DFT results

We ran GGA-PBEsol on Na3Sc3Ga2N6 (P-6) (+1.6% biaxial strain in the (0001) plane, other dimensions held) and found that its strain energy Es is 3.629 meV/atom and its ⟨σ∥⟩ (tension positive) is 2.779 GPa. We ran SevenNet-0 (machine-learned potential) on TaRu7 (Fm-3m, no. 225) and found that its lowest zone-centre optic mode frequency (negative when imaginary) is -72.83 cm⁻¹. When ScFeC2 (Amm2, no. 38) (+1.6% biaxial strain in the (001) plane) is calculated with r2SCAN meta-GGA (remark: doubtful), the volume per atom is 10.8 A^3/atom. We ran GW (G0W0 from PBEsol) on NiCu (Pm-3m) and found that its DOS near EF (about ±0.2 eV) is 1.702 states/eV per atom and its spin polarization near the Fermi level is -53.29 %. When In2ZrSe3 (P21/m, no. 11) (+1.2% biaxial strain in the (010) plane) is calculated with rev-vdW-DF2, the volume per atom is 27.7 A^3/atom. We ran r²SCAN-L on B2 CdO (at 6 GPa) and found that its volume per atom is 11.9 A^3/atom. Experiment gives CdO (Fm-3m) at ambient pressure a volume of 12.94 Å³/atom (diffraction). We ran GGA-PBEsol on Ba3Bi2P4 (C2/c, no. 15) and found that its theoretical bandgap energy is 0.39 eV. When WPt7 (I4/mmm, no. 139) is calculated with GFN1-xTB (tight binding), the c44 is 7.61 GPa, the Poisson's ratio from the Hill-averaged bulk and shear moduli is 0.455, the polycrystalline longitudinal sound velocity is 3.354 km/s, the polycrystalline shear wave velocity is 0.968 km/s and the Debye temperature from elastic constants is 127.2 K. We ran HSE06+D3 on C3H9ClSn (P21/m) and found that its effective mass of electrons is 0.56 m₀. We ran GW (G0W0 from PBE) on perovskite KZnF3 (Pm-3m) (-1.2% biaxial strain in the (110) plane) and found that its theoretical bandgap energy is 7.57 eV. We ran HSEsol on CsHgTlCl6 (P312, no. 149) (+2% uniaxial strain along [11-20]) and found that its theoretical bandgap energy is 3.25 eV. When Ru3Mo4 (I4/mmm, no. 139) is calculated with GGA-PBEsol, the DOS near EF (about ±0.2 eV) is 1.274 states/eV per atom. We ran GGA-PBEsol on Na2UF8 (I4/mmm, no. 139) (+3.6% biaxial strain in the (001) plane, other dimensions held) and found that its direction-averaged hole mass mh (harmonic mean) is 5.131 m₀, its strain energy Es is 4.420 meV/atom and its ⟨σ∥⟩ (tension positive) is 1.210 GPa. We ran GLLB-SC on CdZn5Se4Te2 (P31m, no. 157) (+0.8% biaxial strain in the (0001) plane) and found that its theoretical bandgap energy is 1.64 eV. When Pb4P5N3 (R3, no. 146) is calculated with DFT-LDA, the DOS near EF (about ±0.4 eV) is 0.351 states/eV per atom. We ran DFT-LDA on YMn2O6 (P-31m, no. 162) (remark: doubtful: it includes the strain energy of another functional's geometry) and found that its formation energy is -2.46 eV/atom.